Computed values

compound & symmetry & case & experimental value & theory & result \\
\hline
Cs$_2$AgVS$_4$ & Fddd & geometry: r2SCAN-rVV10 & - & DD-RSH-CAM with spin-orbit coupling & calculated energy band gap 3.5 eV \\
L12 YPt$_3$ & - & - & a = 4.069 Å (diffraction) & revTPSS & cell parameter a 4.068 Å \\
TlInP$_2$Se$_6$ & P-1 & - & - & optB88-vdW & cell parameter a 6.548 Å; b-axis lattice constant 7.621 Å; cell length c 12.287 Å; α 100.08 deg; unit cell parameter beta 93.82 deg; γ 114.03 deg \\
lithium gadolinium fluoride & I4$_1$/a & - & - & vdW-DF3-opt2 & calculated lowest direct bandgap 5.06 eV \\
Cu$_3$CdTi$_4$O$_{12}$ & Im-3 & - & - & HSEsol & ε$_∞$ 6.04 \\
La$_5$Ge$_3$ & P6$_3$/mcm & - & - & HSE06 hybrid DFT & volume 31 Å³/atom \\
zinc-blende gallium arsenide & - & - & formation enthalpy = -71 kJ/mol (298 K) & DFT (PBE) & ΔH$_f$ -0.4 eV atom⁻¹ \\
B2 LaMg & - & - & volume = 31.05 Å³/atom (diffraction) & r2SCAN meta-GGA & volume 32 Å³/atom \\